Calculations on IrPtRh4Ni2Al8 (Imm2) with SOGGA yield a volume of 13.0 A^3/atom. Calculations on Ru7Co (R-3m, no. 166) with SevenNet-0 (machine-learned potential) (remark: without LO-TO splitting) yield a top zone-centre optical mode of 203 cm^-1. Calculations on Sr3Zn4Si2 (C2/m, no. 12) with PET-MAD-S 1.6 (machine-learned potential) yield a volume of 24.1 A^3/atom. Calculations on Sr2MnReO6 (Fm-3m) (at 16 GPa) with AM05 (remark: doubtful) yield a net magnetization of 0.09 Bohr magnetons per atom. In experiments on Sr2MnReO6 (double perovskite, P21/c) at ambient pressure, the saturation moment per atom is 0.28 μB (4.2 K, at 5 T). With hybrid DFT (HSE06), we obtain for InMgSb (R3m, no. 160) (-2.4% equibiaxial strain in (0001)) a theoretical E_gap of 0.00 eV. Calculations on MgCd2Sc6In3 (C2/m, no. 12) with mBEEF yield a volume of 22.3 A^3/atom. With hybrid DFT (HSE06), we obtain for SnGe2SiSe8 (P-4, no. 81) (-1% equibiaxial strain in (100)) a theoretical smallest valence-to-conduction band gap at the same k-point of 2.696 eV, a strain energy of 0.965 meV per atom and a mean in-plane stress (negative in compression) of -0.485 GPa. With DFT (PBEsol), we obtain for Ag3Sn (P63/mmc) (+0.8% biaxial strain in the (10-10) plane) a volume of 18.3 A^3/atom. In the lab, unstrained Ag3Sn (Pmmn) shows a volume of 18.49 Å³/atom (diffraction). Calculations on C6H8N8Se8 (C2/m, no. 12) (external pressure of 3 GPa) with HSE06+D3(BJ) yield a theoretical E_gap of 0.00 eV. With hybrid DFT (HSE06), we obtain for cubic CaSiO3 perovskite (Pm-3m) (-2.25% biaxial strain in the (001) plane) (remark: doubtful) a hole effective mass (harmonic mean over directions) of 0.868 mₑ. Calculations on CrTiSiC3 (P3m1, no. 156) with DFT (PBEsol) yield a lowest optical-branch frequency at the BZ center (negative for an imaginary mode) of 81.84 cm^-1. With DFT (r2SCAN), we obtain for Ni8AgAu3 (P-6m2) (remark: doubtful: it includes the strain energy of another functional's geometry) a ΔHf of 0.28 eV atom⁻¹. Calculations on MoCu (Pmma, no. 51) with vdW-DF3-opt1 yield a volume of 13.4 A^3/atom. With rVV10, we obtain for C6H10S2 (P2_1/c, no. 14) (+1.5% (001) biaxial strain, out-of-plane dimension fixed) a hole effective mass (harmonic mean over directions) of 1.491 mₑ, a strain energy of 0.325 meV per atom and a mean in-plane stress (negative in compression) of 0.310 GPa. Calculations on Al7NSb6 (I-4m2) with PET-OMat-S (machine-learned potential) yield a ΔHf of -0.09 eV atom⁻¹. Calculations on Hf2TiSSe5 (P3m1, no. 156) (+1% equibiaxial strain in (0001)) with r2SCAN+D3(BJ) yield a volume of 23.9 A^3/atom. With DFT (PBEsol), we obtain for wurtzite-stannite copper cadmium germanium sulfide (Pmn2_1, no. 31) (-1% equibiaxial strain in (010)) a volume of 19.2 A^3/atom. As measured, unstrained Cu2CdGeS4 (Pmn21) has a volume of 19.85 Å³/atom (diffraction). Calculations on BaAgBr6 (R-3m, no. 166) with PET-MAD-S 1.6 (machine-learned potential) yield a ΔHf of -1.10 eV atom⁻¹. With DFT (PBEsol), we obtain for RuTiTaO6 (P4_2nm, no. 102) a net magnetization of 0.11 Bohr magnetons per atom. Calculations on HfZrSn2S8 (C2/m) (+2.4% biaxial strain in the (001) plane) with GLLB-SC yield a theoretical E_gap of 1.01 eV. With DFT (PBEsol), we obtain for LiCrTe2 (P-3m1) (spins 120° spiral) an average distance from each atom to its closest neighbor of 2.767 Å. Calculations on high-pressure clinoenstatite (magnesium metasilicate) (-1% equibiaxial strain in (100)) with mBEEF yield a strong-absorption edge at α = 10 × 10⁴ cm⁻¹ of 7.650 eV, a 589 nm reflectivity of 5.866 %, a real refractive index (589 nm) of 1.639, an extinction coefficient k at 589 nm of 0.000, a real refractive index (193 nm) of 1.827 and an extinction coefficient k at 193 nm of 0.017. Experiment gives unstrained MgSiO3 (phase not stated) a refractive index of 1.65 (at 589 nm). With r2SCAN+D3(BJ), we obtain for C10H12As2 (P-1, no. 2) (remark: doubtful: two programs disagree under rVV10) a CBM effective mass of 3.29 mₑ. Calculations on SnHg2Zn2Se5 (R3m, no. 160) with rev-vdW-DF2 yield a theoretical E_gap of 0.00 eV. With MACE-MPA-0 (machine-learned potential), we obtain for Sn3In2Se6 (P-31m, no. 162) a volume of 28.5 A^3/atom. With DFT (r2SCAN), we obtain for La3Y2GaO9 (P3m1, no. 156) a volume of 14.4 A^3/atom. Calculations on CrCdO6I (P-31m, no. 162) with MS-B86bl (remark: doubtful) yield a DOS within ~0.4 eV of EF of 0.418 states/eV per atom and a spin polarisation in the vicinity of the Fermi level of 64.75 %. With DFT (PBEsol), we obtain for wolframite-type magnesium tungstate (under uniaxial strain of -1.5% in the [010] direction) a theoretical smallest valence-to-conduction band gap at the same k-point of 3.494 eV. Experiment gives unstrained MgWO4 (wolframite, P2/c) a band gap of 4.06 eV (direct, optical absorption). With HISS, we obtain for PtPd2Zn6 (C2/m) (-1.5% biaxial strain in the (001) plane) a theoretical E_gap of 0.00 eV. With SevenNet-0 (machine-learned potential), we obtain for Sr6SnO8 (Fm-3m) a ΔHf of -2.60 eV atom⁻¹. With DFT (r2SCAN), we obtain for Ti3Si5Ge (C2, no. 5) (-2.25% strain along the [100] axis, no transverse cell relaxation) a DOS within ~0.2 eV of EF of 0.384 states/eV per atom, a strain energy of 7.582 meV per atom and an axial stress under uniaxial loading (tensile positive) of -7.803 GPa. Calculations on Ti3Pd2Ni2P4 (Pm) with MACE-MPA-0 (machine-learned potential) (remark: without LO-TO splitting) yield a top zone-centre optical mode of 339 cm^-1.